Computed values

PW91 run on IrPt2NiSi4 [Pm] finished: density of states within about 0.4 eV of the Fermi energy = 0.269 states/eV per atom
r2SCAN meta-GGA run on HfZrGe2O8 [C2], neutral O vacancy (site 2 of 2), 24-atom cell, from the pure elements finished: ΔE_f = 4.39 eV
HSE06@PBE run on GeBi2Te4, neutral tellurium vacancy defect (VTe) (next to 3 Bi) in a sheet, 28-atom cell (remark: doubtful) finished: electron affinity = 4.76 eV
DFT (PBE) run on Ti2V2Si3Ge [Fmm2, orthorhombic] finished: E_f = -0.37 eV/atom
r2SCAN meta-GGA run on (010)-oriented ordered Sn0.5Si0.5O2 surface [Cmmm, orthorhombic], 9.7 Å film finished: valence band maximum below the vacuum level = 7.26 eV
DFT (PBE) run on yttrium indium nitride (YInN2) [P4/mmm, tetragonal], zirconium-on-indium substitution (ZrIn), 1 in 8 finished: substitution energy E_sub = -4.36 eV
DFT (PBE) run on TiVSiGe [Pmm2, orthorhombic] finished: density of states within about 0.4 eV of the Fermi energy = 0.706 states/eV per atom, G_H = 50.28 GPa, Young's modulus (Voigt–Reuss–Hill average) = 134.9 GPa, Hill-averaged Poisson ratio = 0.342
r2SCAN+D3(BJ) run on InGa3Te2Se2 [P3m1, trigonal] finished: a-axis length = 3.987 Å, cell length c = 16.66 Å
DFT-LDA run on ordered Mg0.4Zn0.6O [Cm, monoclinic] finished: E_f = -2.07 eV/atom
DFT-LDA run on indium telluride (InTe) [P6_3/mmc, hexagonal], (10-10) face, 3.7 Å film (remark: doubtful: it includes the strain energy of another functional's geometry) finished: specific surface energy = 0.43 J m-2
DFT-LDA run on CdCN2 [C2/m, monoclinic] finished: volume = 12.7 Å³/atom [measured: CdCN2 (R-3m): volume 13.10 Å³/atom (diffraction)]
DFT (PBEsol) run on ordered Sn0.25Si0.75 [I-42d, tetragonal] finished: density of states within about 0.4 eV of the Fermi energy = 0.415 states/eV per atom
DFT (PBEsol) run on Ni-Cu-Zn compound Ni2CuZn3 [P4/mmm, tetragonal], (110) face, 7.6 Å film finished: specific surface energy = 1.73 J m-2
DFT (PBEsol) run on fluorite-type NiSi2 finished: a-axis length = 5.389 Å, density = 4.875 g/cm^3, ⟨d_NN⟩ = 2.333 Å, shortest interatomic distance d_min = 2.333 Å [measured: a = 5.416 Å (cubic), density 4.84 g/cm³ (C1 (CaF2 type))]
PBE+D3(BJ) run on 1T-SnSe2 [P-3m1, trigonal], iodine-on-selenium substitution (ISe), 1 in 18 finished: a-axis length = 3.867 Å, cell length c = 6.033 Å, doped-site bond distance d_avg, averaged over the 3 nearest neighbours = 3.037 Å, ΔV/V (per-atom volumes) = 2.020 %
DFT (PBE) run on titanium vanadium oxide (TiVO4) [I-4m2, tetragonal] finished: a-axis length = 3.770 Å, cell length c = 9.563 Å, density = 3.978 g/cm^3, ⟨d_NN⟩ = 1.928 Å, shortest interatomic distance d_min = 1.921 Å
r2SCAN meta-GGA run on lead molybdenum tungsten oxide (Pb2MoWO8) [I-4, tetragonal] finished: E_f = -2.03 eV/atom
HSE06@PBE run on tantalum nitride (Ta3N5) [Cmcm, orthorhombic], (001) face, 15.4 Å film finished: calculated E_g = 2.41 eV
r2SCAN meta-GGA run on C, Ge substituting for C in a sheet, 1 in 32 finished: a-axis length = 2.471 Å, separation of the outermost nuclei along the surface normal = 1.572 Å, doped-site bond distance d_avg, averaged over the 3 nearest neighbours = 1.859 Å, relative change in area per atom = 1.195 %
WC run on Cr, (001) thin film, about 10 Å thick, with Ni for the outermost Cr finished: calculated E_g = 0.00 eV
DFT-LDA run on FeB-type TiSi [Pnma], (100) surface, 9.7 Å film (remark: doubtful: it includes the strain energy of another functional's geometry) finished: specific surface energy = 2.80 J m-2
DFT (PBE) run on ordered Cd0.4Zn0.6S [Cm, monoclinic], thallium-on-cadmium substitution (TlCd) (site 1 of 2), 1 in 6 finished: a-axis length = 6.888 Å, lattice parameter b = 3.977 Å, cell length c = 16.75 Å, doped-site bond distance d_avg, averaged over the 4 nearest neighbours = 2.691 Å, ΔV/V (per-atom volumes) = 1.662 %
DFT (PBE) run on SnPb3SeS3 [Pm-3m, cubic] finished: density = 6.952 g/cm^3, ⟨d_NN⟩ = 3.012 Å, a-axis length = 6.024 Å, average distance from Pb to its 6 nearest neighbors = 3.012 Å, average distance from Sn to its 6 nearest neighbors = 3.012 Å
r2SCAN meta-GGA run on (101)-oriented tetragonal Zr2Fe surface, 10.4 Å film finished: density of states within about 0.2 eV of the Fermi energy = 1.071 states/eV per atom